When CsPd2As2 (space group C2/m) is calculated with DFT-PBEsol, the modulus of elasticity in shear is 16 GPa and the Young's modulus is 42 GPa.
When a (110) slab of Ti16N15 (space group P4/mmm) is calculated with DFT-r2SCAN, the surface energy σ is 1.52 J/m^2.
When Na(Cd) in Cd4ZnBe3S8 (space group Pc) is calculated with the study of a defect (r2SCAN+rVV10, against HSE06's band edges, with one trapped carrier's self-interaction removed), the E_form (mid-gap Fermi level, growth conditions favoring the defect) is 0.13 eV.
When the (120) surface of RbCdBr3 (space group Pnma) is calculated with DFT-r2SCAN, the ionisation energy is 6.93 eV.
When Tl2Zr2O7 (space group Fd-3m) is calculated with DFT-r2SCAN, the net spin moment is 0.00 μ_B/atom.
We ran DFT-r2SCAN on Y3In2Al3O12 (space group Ia-3d) and found that its cell volume per atom is 12.0 Å^3/atom.
When Cu2NiAl (space group P4/mmm) is calculated with DFT-r2SCAN, the formation energy from the elements is -0.29 eV/atom.
We ran DFT-HSE06 on Cd3ZnTe4 (space group P-43m) and found that its calculated band-gap energy is 1.71 eV.
When KY14Zr7Ni14Si14Cl14 (space group P-3) is calculated with r2SCAN+rVV10, the net spin moment is 0.00 μ_B/atom.
When Pd6Zn2Si (space group P-62m) is calculated with DFT-r2SCAN, the cell volume per atom is 14.3 Å^3/atom.
We ran r2SCAN+rVV10 on Ca3MgSnTe5 (space group P3m1) and found that its cell volume per atom is 32.6 Å^3/atom.
When Ti2NbBC2O (space group P-3m1) is calculated with DFT-r2SCAN, the density is 5.44 g/cm³, the energy relative to competing phases is 73 meV/atom, the atomization energy per atom is 7.09 eV/atom and the DOS at the Fermi level is 0.15 per eV per atom.
We ran DFT-r2SCAN on TaNiRh (space group Ama2) and found that its density is 13.49 g/cm³, its atomization energy per atom is 6.45 eV/atom and its DOS at the Fermi level is 0.447 per eV per atom.
When RaSc2O4 (space group P21) is calculated with DFT-HSE06, the formation energy from the elements is -3.28 eV/atom.
When AgMg2AlTe4 (space group I-42m) is calculated with r2SCAN+rVV10, the net spin moment is 0.00 μ_B/atom.
When ZnGaSnAs3 (space group Imm2) is calculated with DFT-HSE06, the calculated band-gap energy is 0.61 eV.
When Ge31ReTe8Se24 (space group R3m) is calculated with r2SCAN+rVV10 (remark: the magnetic order is undecided), the site magnetic moment (max.) is 0.59 Bohr magnetons, the magnetization is 0.01 T and the Fermi-level spin polarization magnitude is 72 %.
We ran DFT-r2SCAN on CsAlW2O8 (space group P-3m1) and found that its bulk modulus B is 36 GPa.
When Sr3Au2 (space group R-3) is calculated with r2SCAN+rVV10, the net spin moment is 0.00 μ_B/atom.
We ran DFT-r2SCAN on a (110) slab of Fe6Al2C (space group Fm-3m) and found that its surface energy σ is 2.23 J/m^2.
When D024 ZrPd3 (space group P63/mmc) is calculated with DFT-r2SCAN, the formation energy from the elements is -0.85 eV/atom. As measured, it has a formation enthalpy of -337.6 kJ/mol (powder, direct synthesis calorimetry).
We ran r2SCAN+rVV10 on a (010) slab of RbCoSe2 (space group C2/c) and found that its work function Φ is 4.09 eV.
When a (110) slab of Th7ZrN8H8 (space group F-43m) is calculated with DFT-r2SCAN, the surface energy σ is 1.14 J/m^2.
When the (010) surface of Cu3SeCl2 (space group Imm2) is calculated with DFT-r2SCAN, the work function Φ is 5.42 eV.
When HfZr3Si5Se (space group Cmcm) is calculated with DFT-r2SCAN, the modulus of elasticity in shear is 91 GPa and the Young's modulus is 222 GPa.
We ran r2SCAN+rVV10 on Rh3Pt3Sn2Bi4 (space group P-3m1) and found that its mean energy for a set of vacant lattice sites is 0.72 eV.
When Sc15Hf11N27 (space group P3m1) is calculated with r2SCAN+rVV10, the cell volume per atom is 11.5 Å^3/atom.
When Na12Nb4O15(O2) (space group Cm) is calculated with derived from HSE06, and from the study of self-trapping (r2SCAN, with the carrier's self-interaction removed), with any spin-orbit correction, the calculated band gap (including any spin-orbit correction) minus the self-trapped hole level depth is 2.09 eV.
We ran r2SCANh on PbGa15RhSn7O40 (space group P1) and found that its formation energy from the elements is -1.84 eV/atom.
When a (111) slab of zinc-blende GeSi (space group F-43m) is calculated with DFT-r2SCAN (remark: may be polar), the surface energy σ is 1.59 J/m^2.
We ran DFT-HSE06 on Ba2CuTeO6 (space group I4/mmm) and found that its net spin moment is 0.00 μ_B/atom.
We ran r2SCAN+rVV10 on WTeSe (space group Pnnm) and found that its modulus of elasticity in shear is 33 GPa and its Young's modulus is 79 GPa.